Computed values

PdTl₂F₃Cl in No. 38
functional: WC
calculated minimum direct energy gap: 1.425 eV

Pt₂CoTi₃Si₃ in No. 156
functional: MACE-MPA-0 (machine-learned potential)
remark: without LO-TO splitting
highest phonon wavenumber at q = 0 (without LO–TO splitting): 292 cm^-1

Hf₂N₂Se in No. 194
functional: DFT-PBEsol
calculated minimum direct energy gap: 1.754 eV

Co₂Mg₂Si₃ in No. 12
functional: PET-OMat-S (machine-learned potential)
remark: without LO-TO splitting
highest phonon wavenumber at q = 0 (without LO–TO splitting): 422 cm^-1

SrMg2Ir4Si4 in I-42m, at 7.5 GPa
functional: hybrid DFT (HSE06)
calculated band gap: 0.00 eV

Cr₃Ta₂C₂N₃ in No. 156, biaxial ε_∥ = -2.25%, (0001) plane
functional: DFT (r2SCAN)
volume: 9.0 Å³/atom

AlGa₂B₂As₅ in No. 8
functional: DFT (LDA)
remark: doubtful: it includes the strain energy of another functional's geometry
E − E(Cm order, 42% unlike pairs): -5.282 meV per atom

CsCl-type RhSc
functional: PET-OMat-S (machine-learned potential)
heat of formation: -1.00 eV per atom
experiment: formation enthalpy -189 kJ/mol

Sn₂In₃Pd₄ in No. 12
functional: PET-OMat-S (machine-learned potential)
Hill-averaged shear modulus G_H: 15.37 GPa
VRH Young's modulus: 42.29 GPa
Poisson's ratio (Voigt–Reuss–Hill average): 0.376
longitudinal sound velocity v_l (polycrystalline): 2.944 km s⁻¹
shear sound speed (polycrystalline): 1.314 km s⁻¹
Debye temperature from elastic wave velocities: 160.3 K

BiBa₂Li₂Sb in No. 74, biaxial ε_∥ = +1%, (001) plane
functional: hybrid DFT (HSE06)
largest Bi–ligand distance in the first coordination shell: 3.005 angstrom
(001) out-of-plane strain: -0.801 %

Cu₄Fe₃ in No. 146, biaxial ε_∥ = +4.5%, (101̄0) plane
functional: DFT-PBEsol
total magnetic moment per atom: 1.06 Bohr magnetons per atom

Pb₃MgS₃Se in No. 160
functional: rMS-RPBEl
calculated minimum direct energy gap: 0.858 eV

PbZnSSe in R3m, on the lattice of HgZnSSe
functional: DFT-PBEsol
orientationally averaged effective hole mass (harmonic average): 0.921 m₀

Ca2MnSe3 in Cmcm, no spin
functional: hybrid DFT (HSE06)
calculated band gap: 0.00 eV

Co3In2B2 in Cmmm
functional: MACE-MPA-0 (machine-learned potential)
bulk modulus B_0: 149 GPa

VHf₄C₂N₃ in No. 107
functional: hybrid DFT (HSE06)
electronic DOS in a window of about ±0.2 eV centered on the Fermi energy: 0.340 states/eV per atom

GaBSb₂ in No. 39
functional: DFT (r2SCAN)
calculated band gap: 0.00 eV

calcium ferrite-type CaAl₂O₄, P = 12 GPa
functional: DFT (r2SCAN)
CBM effective mass: 0.84 m₀

Pt₃Fe₂Mo in No. 123, biaxial ε_∥ = -0.8%, (001) plane
functional: OFR2
electronic DOS in a window of about ±0.2 eV centered on the Fermi energy: 0.652 states/eV per atom
spin polarization near the Fermi level: -13.11 %
maximum atom-resolved spin moment: 2.970 Bohr magnetons

Sn₇Nb₁₀ in No. 162, same cell size and shape as Nb₁₀Pb₇
functional: TM
electronic DOS in a window of about ±0.4 eV centered on the Fermi energy: 0.655 states/eV per atom

Au₃Ge in No. 139
functional: DFT (LDA)
electronic DOS in a window of about ±0.2 eV centered on the Fermi energy: 0.264 states/eV per atom
mean Fermi velocity ⟨v_F⟩: 8.723 10⁵ m/s
energy relative to the Pmmn phase: 9.77 meV per atom

Cs2AgSbF6 in Fm-3m, on the lattice of Cs2KSbF6
functional: PBEsol+D3(BJ)
calculated band gap: 2.21 eV

NbMo2S3Se3 in P3m1, +1% uniaxial strain along [1-100]
functional: LDA+SOC
electronic DOS in a window of about ±0.2 eV centered on the Fermi energy: 0.313 states/eV per atom

carbon tet in No. 36
functional: rev-vdW-DF2
remark: doubtful
orientationally averaged effective hole mass (harmonic average): 2.269 m₀

RhCaCl₆ in No. 148
functional: OFR2
electronic DOS in a window of about ±0.2 eV centered on the Fermi energy: 0.828 states/eV per atom

Co₂CrV₅Mo₄ in No. 12
functional: DFT (r2SCAN)
Debye temperature from elastic wave velocities: 431.0 K

AgRaSF in No. 129
functional: DFT (LDA)
calculated minimum direct energy gap: 1.010 eV

AgNi in No. 51, alternating spin-up and spin-down (100) planes
functional: DFT (LDA)
calculated band gap: 0.00 eV

PtMgF₆ in No. 163
functional: hybrid DFT (HSE06)
remark: doubtful
orientationally averaged effective hole mass (harmonic average): 4.433 m₀

AlRhIrTi in No. 119, same cell size and shape as TiIrRhGa
functional: DFT (LDA)
electronic DOS in a window of about ±0.2 eV centered on the Fermi energy: 0.266 states/eV per atom
mean Fermi velocity ⟨v_F⟩: 6.465 10⁵ m/s

RhLiS₂ in No. 166
functional: DFT-PBEsol
Debye temperature from elastic wave velocities: 351.0 K

C₆H₉N₃S₂ in No. 4, biaxial ε_∥ = +1.2%, (001) plane
functional: r²SCAN+D3(BJ)
CBM effective mass: 2.57 m₀